DFT results

When Ta2ReOs (Fm-3m) is calculated with r2SCAN meta-GGA, the ρ_calc is 19.12 g/cm³, the cohesive energy Ec is 8.32 eV atom⁻¹ and the DOS at the Fermi level is 0.61 per eV per atom.
When Li2MgBi (F-43m) is calculated with r2SCAN meta-GGA, the volume is 22.3 Å3/atom.
We ran DFT (PBE) on MnCo (P4/mmm, tetragonal) and found that its E_f is -0.07 eV atom⁻¹.
When Rb2LiEuCl6 (Fm-3m, cubic) is calculated with DFT (PBEsol), the PBEsol Eg of the non-f bands at the Hubbard-I valence is 4.8 eV.
We ran DFT (PBE) on LuHfS2 (P6_3/mmc, hexagonal) and found that its volume is 18.4 Å3/atom.
When La2Zr2As2O3 (I4/mmm, tetragonal) is calculated with r2SCAN meta-GGA, the volume is 19.5 Å3/atom.
We ran r2SCAN+U+rVV10 on SmTbMn2O6 (P2_1/m, monoclinic) and found that its ρ_calc is 7.43 g/cm³ and its signed distance to the hull of all other phases (positive above) is 2 meV/atom.
We ran r2SCAN meta-GGA on Pd6Tl2B (P4/mmm, tetragonal) and found that its net magnetization is 0.00 μB/atom.
When LiLuO2 (R-3m) is calculated with HSE06 hybrid DFT, the calculated VBM–CBM gap is 6.02 eV.
When LuBiSe3 (C2/m, monoclinic) is calculated with vdW-DF3-opt2, the net magnetization is 0.00 μB/atom.
We ran r2SCAN+U on Mn2OF2 (P-1, triclinic) and found that its highest magnetic moment on any atom is 4.06 μ_B, its saturation magnetization is 0.00 T and its min(E_non-FM) − EFM is -64 meV per magnetic atom.
We ran DFT (PBE) on TiVNi2Ga2 (P6_3/mmc, hexagonal) and found that its E_f is -0.40 eV atom⁻¹.
When GaAsO3 (R3m, rhombohedral) is calculated with HSE06 hybrid DFT, the calculated VBM–CBM gap is 4.58 eV.
We ran r2SCAN+rVV10 on AgSrScTe3 (Cmcm, orthorhombic) and found that its shear modulus of elasticity is 20 GPa and its Young modulus is 52 GPa.
We ran DFT (PBE) on LiMnVO4 (Cmcm, orthorhombic) and found that its volume is 11.4 Å3/atom. As measured, it has a volume of 11.45 Å³/atom (297 K, diffraction).
We ran r2SCAN meta-GGA on Tl2MnVCl6 (Fm-3m, cubic) and found that its calculated minimum direct energy gap is 1.94 eV.